Computed values

Formula  Space group  System  Functional  Remark  Result  expt.
alpha-strontium metasilicate  C2/c, monoclinic  -  HSE  -  cell volume per atom 15 A^3/atom  volume 14.92 Å³/atom (293 K, diffraction)
AgPbF6  P-1  -  r²SCAN  -  D_calc 5.81 g/cc; formation energy with respect to competing phases 2 meV/atom; cohesive energy 3.15 eV per atom  -
cubic Laves phase Ru2Th (100)  -  -  r²SCAN  -  surface formation energy 1.9 J m-2  -
V3Ti2C4  C2/m, monoclinic  -  r²SCAN  -  cell volume per atom 10 A^3/atom  -
calcite-type magnesium carbonate  -  -  HSE  -  theoretical band-gap energy 7.2 eV  -
LiGeCl3  R3c, rhombohedral  -  r2SCAN+rVV10  -  B0 14 GPa  -
beta-cobalt  -  -  r2SCAN+rVV10  -  D_calc 9.12 g/cc; formation energy with respect to competing phases 5 meV/atom; cohesive energy 4.99 eV per atom; density of states at the Fermi energy 0.62 per eV per atom  density 8.7 g/cm³ (β, fcc (A1), 291 K), cohesive energy 440 kJ/mol, or 4.56 eV per atom (fcc, heat of atomization at 298 K)
cubic perovskite CsCaCl3  Pm-3m  -  r2SCAN+rVV10  -  shear modulus of elasticity 17 GPa; modulus of elasticity in tension 43 GPa  -
AlTi3O  Cmcm, orthorhombic  -  r²SCAN  -  net magnetization 0.0 μB/atom  -
L12 Pt3Mn  Pm-3m, cubic  -  r²SCAN  -  cell volume per atom 15 A^3/atom  volume 14.83 Å³/atom (diffraction)
YMo16O44  P1  -  a test of r2SCAN+U's magnetic order (no splitting calculated)  not an altermagnet  HSE06 mean altermagnetic band splitting 0.000 eV  -
VCu2RbS4  Ama2, orthorhombic  -  r²SCAN  -  formation energy -1.0 eV per atom  -
RbSc5Te8  C2/m  -  r²SCAN  -  B0 32 GPa  -
Zn4CdSe5  I-4m2, tetragonal  -  r2SCAN+rVV10  -  formation energy -0.8 eV per atom  -
BaFe2O4  Cmc21  -  HSE  -  theoretical Eg (direct) 4.69 eV; D_calc 4.76 g/cc; formation energy with respect to competing phases -46 meV/atom  density 4.806 g/cm³ (orthorhombic, X-ray density, XRD Rietveld refinement)
Rh4In3Al  P4/mmm  -  the RPA on the bulk modulus (on r2SCAN's orbitals)  -  RPA bulk modulus 176 GPa  -
CdAgF3  R3c, rhombohedral  -  r²SCAN  -  B0 63 GPa  -
SnBi4Te7 (0001)  P-3m1, trigonal  -  r2SCAN+rVV10  -  surface formation energy 0.2 J m-2  -
cubic perovskite MoBaO3 (110)  -  -  r²SCAN  -  work function Φ 3.7 eV  -
hafnium germanate (HfGeO4)  I4_1/a, tetragonal  -  r²SCAN  -  formation energy -2.8 eV per atom  -
FeNb  R-3m, rhombohedral  -  PBEsol+DMFT at 600 K with a fixed double counting  -  share of the density of states projected onto magnetic ions at the poorer gap edge in dynamical mean-field theory (0 if there is no gap or a wide band sets it) 0.00 %  -
Ir13Ni3  Amm2, orthorhombic  -  r²SCAN  -  shear modulus of elasticity 137 GPa; modulus of elasticity in tension 361 GPa  -
O3-ScNaO2  R-3m, rhombohedral  -  the RPA on the volume (on PBEsol's orbitals)  -  volume in the random-phase approximation 11.76 A^3/atom  volume 11.77 Å³/atom (diffraction)
Ni2Zr2Hf3 (20-1)  C2/m, monoclinic  non-spin-polarized  r²SCAN  -  surface formation energy 1.9 J m-2  -